Formula & Space group & Case & Functional & Remark & Result & experimental value \\
\hline
tetragonal GeSi$_2$N$_4$ & I$\bar{4}$2d, #122 & - & SevenNet-0 (machine-learned potential) & - & formation enthalpy -0.73 eV per atom & - \\
hunchunite (PbAu$_2$) & - & under biaxial strain of -1% in the (001) plane & r²SCAN & without LO-TO splitting & top zone-centre optical mode 178 cm^-1 & - \\
hexagonal titanium disulfide & P6$_3$/mmc, #194 & - & DFT-LDA & - & bulk modulus B 58 GPa & TiS2 (P-3m1): bulk modulus 45.9 GPa (by x-ray diffraction under pressure) \\
cubic tungsten trisulfide & Pm$\bar{3}$m, #221 & - & PBE+D3(BJ) & - & theoretical density 4.626 g/cm3; mean nearest-neighbour distance 2.325 Å; unit-cell edge length a 4.650 Å; minimum nearest-neighbour distance for W 2.325 Å & - \\
NaBiS2 & R-3m & -1% biaxial strain in the (0001) plane & PET-OMAD-S (machine-learned potential) & - & volume per atom 23.2 Å³ per atom & - \\
rhombohedral HfTaSi$_2$ & R$\bar{3}$m, #166 & - & r²SCAN & doubtful: it includes the strain energy of another functional's geometry & formation enthalpy -0.33 eV per atom & - \\
ScInO3 & R3c & - & HSE03 & - & calculated smallest direct gap 3.971 eV & - \\
tetragonal HfTiSr$_2$O$_6$ & I4/m, #87 & - & GGA-PBE & - & formation enthalpy -3.25 eV per atom & - \\
In$_2$SeS & - & nanosheet & GGA-PBE & doubtful & ionization energy 6.01 eV & - \\
B1 zinc oxide & - & - & vdW-DF-cx & - & bulk modulus B 183 GPa & bulk modulus 202.5 GPa (powder, 300 K, high-pressure X-ray diffraction) \\
Ge3Si & Cm & +1.5% biaxial strain in the (001) plane & PET-MAD-S 1.6 (machine-learned potential) & - & strain energy E$_s$ 3.942 meV/atom; direction-averaged in-plane stress σ$_{ip}$ (positive for tension) 1.887 GPa & - \\
cubic CuCo & Pm$\bar{3}$m, #221 & - & DFT-LDA & - & net magnetic moment μ 0.72 Bohr magnetons per atom & - \\